Computed values

## BaC4O4 [I41/amd, no. 141]
SCAN results
remark: doubtful: it includes the strain energy of another functional's geometry
energy of formation: -1.31 eV/atom

## Ga3Al3P4N2 [P3m1], -2.4% biaxial strain in the (11-20) plane
PBEsol+D3(BJ)-ATM results
energy relative to the unstrained cell: 13.57 meV/atom
mean in-plane stress, positive in tension: -5.677 GPa

## Sc2ZrPd [P4/mmm], +1% biaxial strain in the (001) plane
r²SCAN results
lattice constant a: 3.354 Å
lattice constant c: 7.460 Å
density: 5.691 g/cm³
mean distance to the nearest neighbour: 2.940 Å
shortest distance from Zr to its first shell of neighbours: 3.195 Å
longest distance from Zr to its first shell of neighbours: 3.354 Å

## Pt7Mn3 [C2/m, no. 12], -3% uniaxial deformation along [010]
r²SCAN results
longest distance from Pt to its first shell of neighbours: 2.855 Å
mean transverse strain: 1.266 %

## CdSiSbAs [I212121]
GGA-PBEsol results
remark: without LO-TO splitting
top optical phonon: 356 cm-1

## 2H delafossite AlCuO2, +1.6% uniaxial deformation along [11-20]
vdW-DF-C09 results
mean electron mass: 0.66 m_e

## cubic perovskite MnCsCl3, +3% equibiaxial strain in (001)
GGA-PBEsol results
volume: 26.1 Å³/atom
observed: unstrained MnCsCl3 (R3m): volume 28.11 Å³/atom (diffraction)

## Sn4Mn [Fmmm, no. 69]
GGA-PBEsol results
energy of formation: 0.01 eV/atom

## Nb2FeCa3O9 [P-3m1, no. 164]
GGA-PBEsol results
net moment: 0.27 μB/atom

## Hg4CdSe2Te3 [I-4m2, no. 119]
r²SCAN results
elastic constant C44: 18.00 GPa
Poisson's ratio (Hill average): 0.363
longitudinal speed of sound in a polycrystal: 2.890 km/s
transverse speed of sound in a polycrystal: 1.339 km/s
elastic Debye temperature: 139.8 K

## SnAlRu3Y [P63/mmc, no. 194], +3.6% equibiaxial strain in (0001)
r²SCAN results
lattice constant a: 5.783 Å
lattice constant c: 7.871 Å
density: 7.834 g/cm³
mean distance to the nearest neighbour: 2.707 Å
shortest distance from Y to its first shell of neighbours: 3.339 Å
longest distance from Y to its first shell of neighbours: 3.498 Å

## MgPbSrH6 [P3m1, no. 156]
N12 results
remark: without LO-TO splitting
top optical phonon: 1291 cm-1